Computed values

Experimentally, Ag (Fm-3m) has a volume of 17.06 Å³/atom (diffraction). With GFN1-xTB (tight binding), we obtain for Ag [Fm-3m] a volume of 18.9 Å^3/atom.
Calculations on IrMnCoSi [F-43m] with DFT-PBEsol yield a net magnetic moment μ of 1.25 Bohr magnetons per atom.